With r2SCAN, we obtain for ThSbTe [P4/nmm] (ε_biax = +2% in the (100) plane) a lattice parameter c of 9.359 Å, a crystal density of 8.636 g/cm3, a mean distance to the closest neighbouring atom of 3.248 Å, a shortest Te nearest-neighbour distance of 3.310 Å, a longest Te bond length in the first coordination shell of 3.446 Å and a (100) out-of-plane strain of -2.039 %.

Calculations on hexagonal Mg2Ni [P6222] (+1.5% biaxial strain in the (10-10) plane, other dimensions held) with SCAN yield a calculated band gap of 0.0 eV.

Calculations on Cu2KRb [Fm-3m] (pressure: 2 GPa) with r2SCAN yield an average DOS within approximately ±0.2 eV of the Fermi level of 0.086 states/eV per atom.

With r2SCAN, we obtain for Sn2ZnNi [P-3m1] a B_0 of 85 GPa.

With PBE, we obtain for Cd2STe [P-4m2] (+1.5% biaxial strain in the (110) plane) a calculated smallest valence-to-conduction band gap at the same k-point of 0.364 eV.

Calculations on In3Ni2 [P-3m1] with PBEsol yield a crystal density of 8.896 g/cm3, a mean distance to the closest neighbouring atom of 2.614 Å, an a-axis length of 4.344 Å, a lattice parameter c of 5.275 Å and an average Ni-site bond length (11 nearest neighbors) of 2.738 Å. As measured, In3Ni2 (P-3m1) has a = 4.39 Å (experimental value quoted from a crystallographic compilation).

Calculations on berthierite (FeSb2S4) [Pnma] (-2.4% uniaxial strain along [100]) with PET-OMat-S (machine-learned potential) yield a strain energy E_s of 1.863 meV atom⁻¹ and a longitudinal stress in uniaxial tension (+) or compression (−) of -1.238 GPa.

Calculations on GeTiO3 [Pm-3m] with GW (G0W0 from PBE) yield a calculated smallest valence-to-conduction band gap at the same k-point of 3.355 eV.

With revTPSS, we obtain for TaTiBa2O6 [P4/mmm] an average DOS within approximately ±0.2 eV of the Fermi level of 0.229 states/eV per atom.

Calculations on zincblende zinc(II) oxide with HSE06+D3(BJ) yield a calculated smallest valence-to-conduction band gap at the same k-point of 2.361 eV. Experiment gives it a band gap of 3.27 eV (zinc blende).

Calculations on HfPbSr2O6 [Fm-3m] with r2SCAN yield a formation enthalpy of -2.8 eV/atom.

Calculations on YIn2Sc2N5 [Imm2] with SevenNet-0 (machine-learned potential) yield a lowest optical-branch frequency at the BZ center (negative for an imaginary mode) of 101.5 cm^-1.

With WC, we obtain for VTaC2 [P4/mmm] an average DOS within approximately ±0.2 eV of the Fermi level of 0.498 states/eV per atom and a mean Fermi speed of 5.253 10⁵ m/s.

Calculations on VHfO4 [Pc] (at the lattice parameters of HfWO4) with PBEsol yield an average DOS within approximately ±0.4 eV of the Fermi level of 0.297 states/eV per atom, a spin polarization near the Fermi level of 97.41 % and a maximum site-projected spin moment of 0.997 μB.

Calculations on Ni3PtSi4 [Pmc2_1] (uniaxial strain ε = -2% along [100]) with SevenNet-l3i5 (machine-learned potential) yield a strain energy E_s of 1.238 meV atom⁻¹ and a longitudinal stress in uniaxial tension (+) or compression (−) of -1.496 GPa.

Calculations on Al2GaMn2Si [P4mm] with PET-OMat-S (machine-learned potential) yield a formation enthalpy of -0.3 eV/atom.